DFT results

Calculations on Na$_{2}$NbO$_{4}$Tl [I$\bar{4}$2m] ((110)-plane biaxial strain: -1%) with DFT (r2SCAN) yield a cell volume per atom of 16.3 A^3/atom.
With DFT (r2SCAN), we obtain for Cu$_{2}$HgO$_{3}$ [C2/m] a cell volume per atom of 11.9 A^3/atom.
Calculations on MgN$_{5}$Zr$_{4}$ [Immm] with PET-OMAD-S (machine-learned potential) yield a cell volume per atom of 11.5 A^3/atom.
Calculations on GaNiW$_{6}$ [Pm$\bar{3}$] ((110)-plane biaxial strain: +2.4%) with DFT (PBEsol) yield a cell volume per atom of 15.3 A^3/atom.
With r2SCAN0, we obtain for Au$_{2}$HgS$_{2}$Se$_{2}$Si [Fmm2] a cell volume per atom of 23.4 A^3/atom.
With DFT (PBEsol), we obtain for ordered In$_{0.25}$Al$_{0.75}$N [Pm] a cell volume per atom of 11.6 A^3/atom.
When unstrained Gd2CuO4 (I4/mmm) is measured, the volume is 12.85 Å³/atom (diffraction). Calculations on Gd$_{2}$CuO$_{4}$ (gadolinium cuprate) [I4/mmm] ([100] axis strained uniaxially by -2.4%) with DFT (PBEsol) yield a cell volume per atom of 12.4 A^3/atom.
With AM05, we obtain for Al5BP6 [C2/m] a cell volume per atom of 15.5 A^3/atom.
With DFT (r2SCAN), we obtain for FeGe$_{2}$Sc$_{2}$Zn$_{4}$ [I4/mmm] (magnetic ordering: ferromagnetic) a cell volume per atom of 16.9 A^3/atom.
Calculations on F$_{6}$PtTl$_{2}$ [P$\bar{3}$m1] ([1$\bar{1}$00] axis strained uniaxially by -3%) with DFT (r2SCAN) yield a cell volume per atom of 16.1 A^3/atom.
Calculations on Hg$_{6}$SSe$_{4}$Te [C222] with SevenNet-l3i5 (machine-learned potential) yield a cell volume per atom of 31.1 A^3/atom.
Calculations on Fe$_{3}$Al (triiron aluminide) [Fm$\bar{3}$m] ([110] axis strained uniaxially by +0.75%) with MEAM (force field) yield a cell volume per atom of 12.0 A^3/atom.
Calculations on TaAs [I41md] (+2% uniaxial strain along [100]) with DFT (r2SCAN) yield a cell volume per atom of 17.5 A^3/atom.
With r2SCAN+rVV10, we obtain for Ti2Al7 [Fmmm] a cell volume per atom of 15.8 A^3/atom.
In experiments on CuPd (Pm-3m), the volume is 13.34 Å³/atom (diffraction). With MS1, we obtain for CsCl-type CuPd a cell volume per atom of 13.0 A^3/atom.
With rev-vdW-DF2, we obtain for PdPt$_{3}$Se$_{8}$ [R$\bar{3}$m] a cell volume per atom of 22.4 A^3/atom.